DFT results

| Crystal | Symmetry | Case | Method | Cell volume per atom [Å3/atom] | measured |
|---|---|---|---|---|---|
| tetragonal FeIr6Pt | P4/mmm, no. 123 | - | PBE | 14 | - |
| monoclinic ordered InP0.25As0.75 | Pc, no. 7 | - | LDA | 27 | - |
| orthorhombic ordered PbHf0.8Zr0.2O3 | Cmm2, no. 35 | +2% biaxial strain in the (001) plane | PBE | 15 | - |
| tetragonal Cd4CBr4 | I4/mmm, no. 139 | - | PET-OMat-S (machine-learned potential) | 22 | - |
| rhombohedral Li8VO6 | R-3, no. 148 | +0.75% biaxial strain in the (0001) plane | PBEsol | 8 | - |
| orthorhombic Fe3Co5 | Pmm2, no. 25 | - | MACE-MPA-0 (machine-learned potential) | 12 | - |
| hexagonal InCuAl2O4 | P-6m2, no. 187 | - | PBE | 11 | - |
| hexagonal Co2PBr | P-6m2, no. 187 | -0.5% biaxial strain in the (0001) plane | PBEsol | 14 | - |
| trigonal Sn2GeSeTe2 | P-3m1, no. 164 | +0.8% biaxial strain in the (0001) plane | PBEsol | 28 | - |
| trigonal ordered Ta0.5Nb0.5N | P3m1, no. 156 | at 5 GPa | r²SCAN | 13 | - |
| hexagonal Rh5B4 | P63/mmc, no. 194 | at 6 GPa | PBEsol | 10 | Rh5B4 (P63/mmc) at ambient pressure: volume 10.72 Å³/atom (diffraction) |
| monoclinic Rb2Y2S3O | Pm, no. 6 | - | PBEsol | 25 | - |